First-principles data

When Si at the N position (SiN) in tetragonal NaTaN₂ (space group I4̄2d, #122) (substitution level 1/16) is calculated with HSE06 (remark: doubtful: it includes the strain energy of another functional's geometry), the energy of substitution is 4.74 eV.
When the neutral Bi vacancy (VBi) (8-fold site) in tetragonal Ba₅Bi₂O₂ (space group P4/mmm, #123) (36-atom supercell, elemental reference states) is calculated with r²SCAN, the E_f is 3.58 eV.
When a two-dimensional crystal of orthorhombic Ga₂Te₅ (space group Cmc2₁, #36) (1-layer-thick film) is calculated with HSE06+D3, the calculated band-gap energy is 1.55 eV. In the lab, Ga2Te5 (I4/m) shows a smallest direct gap of 1.36 eV (film, optical absorption corrected for scattering).
When a neutral H interstitial in Sr3BiS4 (space group I4/mmm) (32-atom cell) is calculated with r²SCAN, the largest displacement magnitude among host-lattice atoms is 0.612 Å.
We ran r2SCAN+SOC on the (101) surface of SrCa2Au3 (space group P4/mmm) (13.8 Å film) and found that its work function φ is 3.12 eV.
We ran PBEsol+D3(BJ) on Cd at the Mg position (CdMg) (3-fold site) in monoclinic Ca₃Mg₇Zn₄ (space group C2/m, #12) (substitution level 1/21) and found that its electronic DOS in a window of about ±0.4 eV centered on the Fermi energy is 0.556 states/eV per atom.
We ran optB86b-vdW on a (0 1 0)-oriented orthorhombic Mn surface (space group Cmcm, #63) (13.7 Å thick film) and found that its work function φ is 4.85 eV. As measured, Mn (I-43m) has a work function of 3.83 eV (average of many determinations).
We ran SOGGA on a (1 0 1)-oriented tetragonal Y₂ScCu₃ surface (space group P4/mmm, #123) (12.7 Å thick film) and found that its work function φ is 3.32 eV.
When Fe at the Pt position (FePt) (site 2 of 4) in trigonal PtSeTe (space group P3m1, #156) (Fe doping level: 25%) is calculated with OFR2, the electronic DOS in a window of about ±0.4 eV centered on the Fermi energy is 0.514 states/eV per atom, the near-EF spin polarization is -10.91 %, the total spin magnetic moment of the cell is 3 Bohr magnetons and the largest local spin magnetic moment μ_spin is 2.836 Bohr magnetons.
We ran r²SCAN on the neutral Br vacancy (VBr) in tetragonal Tl₆SBr₄ (space group P4/mnc, #128) (44-atom supercell, elemental reference states) and found that its E_f is 3.34 eV.
When rhombohedral ZrAl₈B₁₈ (space group R3̄m, #166) (two widely spaced dopants) is calculated with MS-B86bl, the electronic DOS in a window of about ±0.4 eV centered on the Fermi energy is 0.126 states/eV per atom.
We ran SG4 on gamma-TiAl (space group P4/mmm, #123) and found that its electronic DOS in a window of about ±0.4 eV centered on the Fermi energy is 0.904 states/eV per atom.
When a (112̄0)-oriented trigonal IrCu₃Al₆ surface (space group P3m1, #156) (8.3 Å thick film) is calculated with r²SCAN, the electronic DOS in a window of about ±0.2 eV centered on the Fermi energy is 0.253 states/eV per atom.
When a neutral C interstitial (Cᵢ) in monoclinic Ge₂SiC (space group Pm, #6) (24-atom supercell, elemental reference states) is calculated with HSE06 (remark: doubtful: it includes the strain energy of another functional's geometry), the E_f is 2.69 eV.
We ran MS-B86bl on a (1 0 0)-oriented orthorhombic NbPt₃ surface (space group Pmmn, #59) (6.8 Å thick film) and found that its work function φ is 5.02 eV.
When the neutral In vacancy (VIn) (site 1 of 2) in monoclinic La₂YIn₃Te₆ (space group C2/m, #12) (36-atom supercell, elemental reference states) is calculated with r2SCAN+SOC (remark: doubtful: it includes the strain energy of another functional's geometry), the E_f is 0.34 eV.
When a (0 1 0)-oriented orthorhombic PtAg surface (space group Pmmn, #59) (11.8 Å thick film) is calculated with r²SCAN (remark: doubtful: the cells may differ in a second way, such as a distortion that only some of them made, so their differences needn't come from the stated change), the electronic DOS in a window of about ±0.2 eV centered on the Fermi energy is 0.508 states/eV per atom.
We ran HSE06 on β-InSe and found that its calculated widest DOS gap near the Fermi level EF is 1.216 eV and its calculated electronic gap between occupied and empty levels is 1.216 eV. When it is measured, the band gap is 1.34 eV (as the energy of the lowest free exciton, at 17 K, by optical absorption, on a single crystal).
When the neutral Te vacancy (VTe) (site 2 of 3) in trigonal MgZn₅S₃Te₃ (space group P3m1, #156) (36-atom supercell, elemental reference states) is calculated with r2SCAN+D3(BJ)-ATM, the E_f is 3.01 eV.
When a (1 1 0)-oriented orthorhombic ZrSnS₄ surface (space group Imma, #74) (10.3 Å thick film) is calculated with LDA (remark: doubtful: it includes the strain energy of another functional's geometry), the E_surf is 0.46 J/m2.
We ran r²SCAN on a (101) film of Zr6C2N (about 10 Å thick ({301} on the underlying tetragonal axes), with B for the outermost C) and found that its work function φ is 3.36 eV.
When a (1 0 0)-oriented tetragonal SrAg₂GaSi surface (space group I4mm, #107) (4.4 Å thick film) is calculated with HISS, the work function φ is 3.48 eV.
When Zr2Ti3Si4 (space group P21/c) is calculated with GGA-PBEsol, the calculated band-gap energy is 0.00 eV.
We ran r2SCAN+SOC on Li at the Pd position (LiPd) (site 3 of 4) in tetragonal Ti₂Pd₉Ge (space group P4/mmm, #123) (substitution level 1/36) (remark: doubtful: it includes the strain energy of another functional's geometry) and found that its energy of substitution is 0.49 eV.